Computed values

| Formula | Symmetry | System | Method | Remark | Result | lab value |
|---|---|---|---|---|---|---|
| monoclinic W₅Ti₃ | C2 | - | SevenNet-l3i5 (machine-learned potential) | - | cell volume per atom 16.0 A^3/atom | - |
| Pt4PdAu | P2/m | - | DFT (LDA) | doubtful: it includes the strain energy of another functional's geometry | Pt₂Pd–Pt₂Au mixing energy (I4/mmm endmembers as reference) -6.087 meV/atom | - |
| tetragonal Co₄Mn₃Ge | I4/mmm | under biaxial strain of +0.8% in the (100) plane | PET-OMat-S (machine-learned potential) | - | strain energy 1.755 meV/atom; direction-averaged in-plane stress σ_ip (positive for tension) 2.992 GPa | - |
| trigonal Zn₂BeCdS₄ | P3m1 | - | DFT-r2SCAN | - | cell volume per atom 19.6 A^3/atom | - |
| tetragonal PbSn₂Si | I4̄2d | - | PET-OMat-S (machine-learned potential) | - | bulk elastic modulus 38 GPa | - |
| laitakarite (Bi₄Se₃) | - | -3% [11̄00] uniaxial strain | PBE0 | - | calculated band-gap energy 0.32 eV | - |
| tetragonal Nb₂W₂Ta | I4/mmm | - | DFT-r2SCAN | - | bulk resistivity at room temperature 10.5 μΩ·cm | - |
| ζ′-SnAu₅ | - | at 5 gigapascals | DFT-r2SCAN | - | cell volume per atom 17.8 A^3/atom | SnAu5 (R32) at ambient pressure: volume 17.88 Å³/atom (diffraction) |
| rhombohedral Al₅In₂As₄P₃ | R3m | - | DFT-r2SCAN | - | ε(0) 10.8 | - |
| monoclinic Ga₂InAlN₂As₂ | Pm | - | PET-OMat-S (machine-learned potential) | - | longitudinal wave velocity of the polycrystalline aggregate 5.410 km/s; isotropic aggregate V_S 3.029 km/s; elastic-constant Debye temperature T_D 383.8 K | - |
| Li3AgCl4 | R3m | -1% biaxial strain in the (0001) plane | SevenNet-l3i5 (machine-learned potential) | - | cell volume per atom 22.4 A^3/atom | - |
| tetragonal CuZr₄Hf | P4/mmm | - | DFT-r2SCAN | - | cell volume per atom 21.1 A^3/atom | - |
| Al2Ni3In | R-3m | - | DFT-PBEsol | - | cell volume per atom 13.8 A^3/atom | - |
| ZrTiBr8 | P2 | - | r²SCAN+D3(BJ) | doubtful | effective mass of electrons 4.20 m_0 | - |
| orthorhombic AuBa₂ | Amm2 | - | DFT-PBEsol | without LO-TO splitting | highest optical phonon frequency at Γ 94 cm-1 | - |
| tetragonal GaCd₂LiTe₄ | I4̄2m | - | DFT-r2SCAN | - | cell volume per atom 32.7 A^3/atom | - |